Simulation summary

rev-vdW-DF2 predicts that Ta3Pb3C4Ge2 [P3m1] has a formation energy of 0.71 eV/atom. DFT-PBE gives GeO<sub>2</sub> (germanium dioxide) [#15] a volume of 16.6 Å³/atom. In the lab, GeO2 (P42/mnm) shows a volume of 9.20 Å³/atom (diffraction). PET-OMat-S (machine-learned potential) predicts that B2 RuAl [Pm-3m] (remark: without LO-TO splitting) has a highest zone-center phonon frequency of 305 cm-1. HSE03 predicts that ordered Mg<sub>0.5</sub>Zn<sub>0.5</sub>Te [#156] (-0.8% (0001) biaxial strain) has a calculated smallest direct gap of 2.081 eV. MS2 predicts that ClFLi<sub>2</sub> [#123] (remark: doubtful: it includes the strain energy of another functional's geometry) has a formation energy of -2.24 eV/atom. DFT-PBE predicts that Ba2SnTiO6 [P4/mmm] (+3% uniaxial strain along [100], other dimensions held) has a mean distance to the nearest neighbour of 2.204 Å, a shortest distance from Ti to its first shell of neighbours of 1.967 Å and a longest distance from Ti to its first shell of neighbours of 2.121 Å. DFT-PBEsol predicts that CaNb<sub>2</sub>O<sub>6</sub>Pb [#38] (-4.5% uniaxial deformation along [100]) has a density of states within about 0.2 eV of the Fermi level of 0.320 states/eV per atom, an energy relative to the unstrained cell of 29.91 meV/atom and a uniaxial stress, positive in tension of -17.86 GPa. DFT-PBE predicts that LuNbO<sub>4</sub> (lutetium niobate) [#115] has a volume of 11.5 Å³/atom. PBE+U gives Cr<sub>3</sub>Li<sub>4</sub>O<sub>8</sub>Zn [#166] a largest spin moment on one atom of 2.840 μB. HSE06@PBE gives As<sub>2</sub>B<sub>3</sub>Sb [#44] (fixed B<sub>3</sub>P<sub>2</sub>Sb cell) a calculated band gap of 1.33 eV. DFT-PBE predicts that MgMnSeTe [Pm] (remark: doubtful: it includes the strain energy of another functional's geometry) has a formation energy of -0.65 eV/atom. vdW-DF-C09 predicts that CN<sub>2</sub>NbTa<sub>2</sub> [#44] (remark: doubtful: it includes the strain energy of another functional's geometry) has a formation energy of -1.20 eV/atom. DFT-r2SCAN predicts that Co<sub>3</sub>Pt<sub>2</sub>Si<sub>10</sub> [#139] has a formation energy of -0.44 eV/atom. PET-OMat-S (machine-learned potential) predicts that CoNiRuSi<sub>6</sub> [#44] has a volume of 13.8 Å³/atom. DFT-PBE predicts that Ag<sub>2</sub>MnSi [#225] has a net magnetic moment of 1.03 μB/atom. MEAM (force field) predicts that TiN (titanium nitride) (-2.4% uniaxial deformation along [111]) has a lowest optical phonon at the zone centre (negative if imaginary) of 472.1 cm⁻¹.